- rhombohedral CuGaSi$_2$O$_6$ (R3): DFT (r2SCAN) conduction-band effective mass 0.37 m0
- hexagonal CaHgPH (P6$_3$mc): SevenNet-l3i5 (machine-learned potential) mean atomic volume 19 Å³/atom
- hexagonal AuInO$_2$ (P6$_3$/mmc): MACE-MPA-0 (machine-learned potential) mean atomic volume 16 Å³/atom
- monoclinic C$_6$H$_6$S$_6$ (P2$_1$/c), at p = 1.5 GPa: HISS theoretical smallest direct gap 3.886 eV
- monoclinic Ag$_2$CdPbS$_3$Te (Cm): MVS DOS within ~0.2 eV of E$_F$ 0.057 states/eV per atom
- SiGeO4 (I-4): DFT (r2SCAN) conduction-band effective mass 0.54 m0
- Ba2InO4 (I4/mmm): r²SCAN+D4 mean atomic volume 17 Å³/atom
- C6H4F4Br2P2 (P-1), at 4.5 GPa: RS-DDH theoretical bandgap energy 4.0 eV
- orthorhombic V$_5$Ir (Cmmm): DFT (r2SCAN) mean atomic volume 13 Å³/atom
- orthorhombic Mg$_3$MnO$_4$ (Cmmm), at the lattice parameters of Mg$_3$CuO$_4$: DFT (r2SCAN) magnetic moment 0.6 μB per atom
- tetragonal WTa$_6$ (I4/mmm): EAM (force field) elastic stiffness constant C$_{44}$ 92.62 GPa, Poisson's ratio (Hill) 0.335, longitudinal wave velocity of the polycrystalline aggregate 4.221 km/s, S-wave velocity of the polycrystalline material 2.100 km/s, Debye temperature Θ$_D$ from the average sound velocity 269.6 K
- hexagonal ferrous oxide (P6$_3$/mmc), moments aligned ↑↑↓: PBEsol+SOC magnetic moment 0.6 μB per atom
- BaRh2Bi2 (I4/mmm): DFT (r2SCAN) theoretical bandgap energy 0.0 eV
- tetragonal Cu$_4$Si (I4/m), +0.5% [110] uniaxial strain: r²SCAN+D3(BJ)-ATM DOS within ~0.2 eV of E$_F$ 0.243 states/eV per atom, strain energy per atom 0.134 meV per atom, tension-positive uniaxial stress 0.733 GPa
- tetragonal CaTaN$_2$ (I4$_1$/amd): DFT (r2SCAN) formation enthalpy -1.2 eV/atom [expt.: CaTaN2 (R-3m): formation enthalpy = -643.7 kJ/mol (powder, high-temperature oxide melt drop solution calorimetry)]
- cubic MgZrPdAg (F$\bar{4}$3m), at the lattice parameters of MgZrPdZn: DFT (r2SCAN) elastic stiffness constant C$_{44}$ 49.47 GPa, Poisson's ratio (Hill) 0.380, longitudinal wave velocity of the polycrystalline aggregate 4.931 km/s, S-wave velocity of the polycrystalline material 2.173 km/s, Debye temperature Θ$_D$ from the average sound velocity 282.5 K
- rhombohedral CrNiCo$_4$Al$_2$ (R$\bar{3}$m): DFT-PBEsol mean atomic volume 11 Å³/atom
- RhCo3Ni2Ga6 (I4/mmm), -3% biaxial strain in the (110) plane: DFT-PBEsol magnetic moment 0.0 μB per atom
- tetragonal Ta$_2$OsIr$_2$NiZn$_2$ (P$\bar{4}$m2): PET-OMat-S (machine-learned potential) (remark: doubtful: it relaxed to a cell whose proportions differ from the given one's by over 8%) mean atomic volume 15 Å³/atom
- rhombohedral boron nitride: B3LYP theoretical bandgap energy 5.8 eV [expt.: optical gap = 5.95 eV (3-layer polytype, 8 K, micro-photoluminescence)]
- tetragonal MnAg$_3$Se$_4$ (I$\bar{4}$2m), (001)-layered antiferromagnetic order: DFT (r2SCAN) magnetic moment 0.0 μB per atom
- rhombohedral PbSc$_2$ZrO$_6$ (R32): SevenNet-0 (machine-learned potential) lowest zone-centre optic mode frequency (negative when imaginary) -243.1 cm^-1
- tetragonal Mg$_2$Y$_3$ (P4/mmm): PET-MAD-S 1.6 (machine-learned potential) Voigt–Reuss–Hill shear modulus 23.07 GPa, isotropic Young's modulus in the Voigt–Reuss–Hill (VRH) scheme 57.89 GPa, elastic stiffness constant C$_{11}$ 56.79 GPa, elastic stiffness constant C$_{12}$ 28.45 GPa, elastic stiffness constant C$_{13}$ 33.55 GPa, elastic stiffness constant C$_{33}$ 49.64 GPa
- hexagonal MgY$_2$SnO$_6$ (P$\bar{6}$m2): hybrid DFT (HSE06) theoretical smallest direct gap 2.547 eV